Calculated properties

PET-OMat-S (machine-learned potential) run on monoclinic indium pyrosilicate (In2Si2O7) (P21/m), uniaxial strain ε = -0.75% along [100] finished: V/N = 12 A^3/atom; vs lab value: unstrained In2Si2O7 (C2/m): volume = 11.89 Å³/atom (300 K, diffraction)
rev-vdW-DF2 run on IF5 (Cmc21), +3% biaxial strain in the (001) plane finished: V/N = 17 A^3/atom; vs lab value: unstrained IF5 (C2/c): volume = 15.91 Å³/atom (diffraction)
GGA-PBEsol run on AlCo3 (Pm-3m), +3% biaxial strain in the (001) plane finished: V/N = 11 A^3/atom
r²SCAN run on RbHg4P3 (R-3m) finished: V/N = 26 A^3/atom